Calculated properties

With PBEsol, we obtain for trigonal Co2In2Ge (cobalt indium germanide) [P-3m1] a wavenumber of the lowest-lying optical phonon at the Brillouin zone centre (negative if imaginary) of 135.1 cm-1.
Calculations on orthorhombic LaCrSi2 (lanthanum chromium silicide) [Cmcm] with HSE12s (remark: not the ground state) yield a density of electronic states g(E) within roughly 0.2 eV on either side of the Fermi level of 0.358 states/eV per atom, a spin polarization near E_F of 15.49 % and a largest atomic spin magnetic moment of 4.046 Bohr magnetons.
With r2SCAN, we obtain for trigonal Mg2Zn2SSe3 [P3m1] (+1% uniaxial strain along [11-20]) (remark: without LO-TO splitting) a maximum zone-center phonon frequency (no LO-TO splitting) of 371 cm-1.
With LDA, we obtain for Hg3SSe2 [P3m1] (at 2 GPa) a V/N of 26.0 Å3/atom.
With HSE06, we obtain for β-WB (-0.5% uniaxial strain along [001]) a V/N of 10.3 Å3/atom. In the lab, unstrained WB (I41/amd) shows a volume of 10.27 Å³/atom (diffraction).
Calculations on cubic Cs2HgPbCl6 (cesium mercury lead chloride) [Fm-3m] with vdW-DF3-opt1 yield a V/N of 32.0 Å3/atom.
With PBEsol, we obtain for hexagonal LiCaP (lithium calcium phosphide) [P-62m] a hole eff. mass (directional harmonic avg.) of 0.314 m_0, a Voigt–Reuss–Hill shear modulus of 43.42 GPa, a polycrystalline Young's modulus (Hill) of 102.4 GPa, a single-crystal elastic constant C11 of 97.01 GPa and a single-crystal elastic constant C12 of 23.65 GPa.
Calculations on hexagonal LaSeF [P-6m2] with r2SCAN yield a V/N of 21.4 Å3/atom.
Calculations on YFe2GeSi [I4mm] with PBEsol yield a ρ of 6.693 g/cm^3, an average nearest-neighbor distance ⟨d_NN⟩ of 2.412 Å, a lattice parameter a of 3.937 Å, a c of 9.643 Å and an average of the 4 shortest interatomic distances from the Fe site of 2.272 Å.
Calculations on tetragonal intermetallic Ti4PtAg [P4/mmm] with r2SCAN yield a computed energy band gap of 0.00 eV.
With PBEsol, we obtain for tetragonal intermetallic LiScPd2 [P4/mmm] (remark: doubtful: the cell and its end members may not have kept one structure) an excess enthalpy over a mechanical mixture of Pm-3m ScPd and Pm-3m LiPd of -83.70 meV per atom.
With SOGGA11-X, we obtain for Cs3KI4 [Cmmm] a maximum phonon frequency at Γ (simulation cell) of 87.91 cm-1.
With DD-r2SCANH, we obtain for orthorhombic TiSiO4 [Pmc21] a computed smallest direct gap of 5.274 eV.
Calculations on trigonal La2Ag2SiZn [P3m1] with BEEF-vdW yield a density of electronic states g(E) within roughly 0.2 eV on either side of the Fermi level of 0.956 states/eV per atom.
Calculations on hexagonal Y3AuAl3Ge2 (yttrium gold aluminum germanide) [P-62m] with r2SCAN+SOC yield a V/N of 20.2 Å3/atom.
With r2SCAN, we obtain for tetragonal AcSBr [P4/nmm] (+1.2% uniaxial strain along [001]) a mean lateral strain ε_lat of -0.243 %.